DFT results

Formula & Space group & Case & Functional & Remark & Result & experimental value \\
\hline
stannite-type Cu$_{2}$MnSnS$_{4}$ & - & +1.5% biaxial strain in the (100) plane, other dimensions held & WC & doubtful & D(E) averaged from about 0.2 eV below to about 0.2 eV above E$_{F}$ 0.099 states/eV per atom; degree of spin polarisation around E$_{F}$ 17.81 % & - \\
cubic KTaO$_{3}$ & - & started as P4/mbm & r²SCAN+rVV10 & doubtful: it includes the strain energy of another functional's geometry & formation enthalpy -3.01 eV atom⁻¹ & formation enthalpy = -1408 kJ/mol (perovskite, powder, calorimetry) \\
SnSiGe2 & Pmm2 & -2% biaxial strain in the (010) plane & PBEsol & - & strain energy per atom 8.710 meV/atom; mean in-plane stress (negative in compression) -2.747 GPa & - \\
Fe4SnGe7 & Amm2 & +2% biaxial strain in the (100) plane & PBE & - & D(E) averaged from about 0.4 eV below to about 0.4 eV above E$_{F}$ 0.519 states/eV per atom; degree of spin polarisation around E$_{F}$ -21.34 %; largest atomic spin magnetic moment 1.378 Bohr magnetons & - \\
Sn3SiGe4 & R3 & +1% biaxial strain in the (0001) plane & r2SCAN & - & a-axis length 10.39 Å; c lattice constant 6.399 Å; density ρ 5.617 g/cm3; mean distance to the closest neighbouring atom 2.547 Å; shortest bond length from Si to its first coordination sphere 2.382 Å; longest Si–X distance (X = first-shell neighbor) 2.588 Å & - \\
Sr$_{2}$TiZrO$_{6}$ & P4/mmm & - & PBEsol & doubtful: it includes the strain energy of another functional's geometry & formation enthalpy -3.28 eV atom⁻¹ & - \\
Sn$_{3}$ZnO$_{4}$ & R3m & - & rev-vdW-DF2 & - & harmonic average of the effective mass of holes over crystal directions 1.565 m₀ & - \\
Zn$_{8}$S$_{4}$Te$_{3}$Se & P3m1 & - & PET-OMat-S (machine-learned potential) & - & c$_{44}$ 20.42 GPa & - \\
YSc$_{2}$InN$_{4}$ & I-4m2 & - & PET-OMAD-S (machine-learned potential) & - & average volume per atom 12.3 Å³ per atom & - \\
Ge5SiN8 & I-4 & +2% biaxial strain in the (001) plane, other dimensions held & LAK & doubtful & harmonic average of the effective mass of holes over crystal directions 1.547 m₀ & - \\
TaAl$_{2}$ & P6$_{2}$22 & at 16 GPa & PBEsol & - & a-axis length 4.796 Å; c lattice constant 6.750 Å; density ρ 8.703 g/cm3; mean distance to the closest neighbouring atom 2.635 Å; shortest bond length from Ta to its first coordination sphere 2.635 Å; longest Ta–X distance (X = first-shell neighbor) 2.783 Å & - \\
PrN & Fm-3m & - & HSEsol & - & calculated bandgap energy 0.00 eV & smallest direct gap = 1.03 eV (optical absorption edge) \\
Ca$_{3}$GeS & Pnma & - & PBEsol & - & calculated bandgap energy 0.63 eV & - \\
NaBa3N & P63/mmc & +1.5% shear strain between [0001] and [1-100] & PBEsol & - & D(E) averaged from about 0.2 eV below to about 0.2 eV above E$_{F}$ 0.774 states/eV per atom; strain energy per atom 0.028 meV/atom; tangential stress 0.019 GPa & - \\
TaVC$_{2}$ & P4/mmm & on the lattice of TaNbC2 & PBEsol & - & D(E) averaged from about 0.2 eV below to about 0.2 eV above E$_{F}$ 0.562 states/eV per atom; mean magnitude of the group velocity on the Fermi surface 4.788 10⁵ m/s; G$_{H}$ 178.5 GPa; Young's modulus E in the Hill approximation 421.5 GPa; c$_{11}$ 463.9 GPa; c$_{12}$ 114.8 GPa & - \\
WSeTe & P-6m2 & - & LDA & - & calculated lowest direct bandgap 0.693 eV & - \\
tetragonal Mn$_{2}$Sb & - & - & PBE & not the ground state & D(E) averaged from about 0.2 eV below to about 0.2 eV above E$_{F}$ 0.907 states/eV per atom; degree of spin polarisation around E$_{F}$ -43.41 %; largest atomic spin magnetic moment 3.117 Bohr magnetons & ordered moment = 3.9 μB (Cu2Sb type, for Mn, Mn2 site, antiparallel to Mn1) \\
ZnGeI$_{6}$ & - & two-dimensional (2D) nanosheet & LDA & - & lowest zone-centre optic mode frequency (negative when imaginary) 38.10 cm^-1 & - \\
PdMn & P4/mmm & - & LAK & doubtful: it includes the strain energy of another functional's geometry & formation enthalpy -0.34 eV atom⁻¹ & - \\
Ta2AlGe & Immm & on the lattice of Ta2SiGe & r2SCAN & - & D(E) averaged from about 0.2 eV below to about 0.2 eV above E$_{F}$ 0.408 states/eV per atom; mean magnitude of the group velocity on the Fermi surface 6.180 10⁵ m/s & - \\
ordered Sn$_{0.5}$Si$_{0.5}$O$_{2}$ & Cmmm & - & GW (G0W0@PBE) & - & calculated bandgap energy 4.39 eV & - \\
KNa$_{3}$Mn$_{4}$F$_{12}$ & Pm & - & PBE+U & - & formation enthalpy -2.99 eV atom⁻¹ & - \\
Ga4TeSeS2 & P3m1 & -1.6% biaxial strain in the (0001) plane & PBE+D3(BJ) & - & strain energy per atom 4.764 meV/atom; mean in-plane stress (negative in compression) -1.901 GPa & - \\
Ba$_{2}$LaNbO$_{6}$ & C2/m & -1.2% biaxial strain in the (001) plane & PBE & - & average volume per atom 16.4 Å³ per atom & unstrained Ba2LaNbO6 (C2/m): volume = 15.61 Å³/atom (300 K, diffraction) \\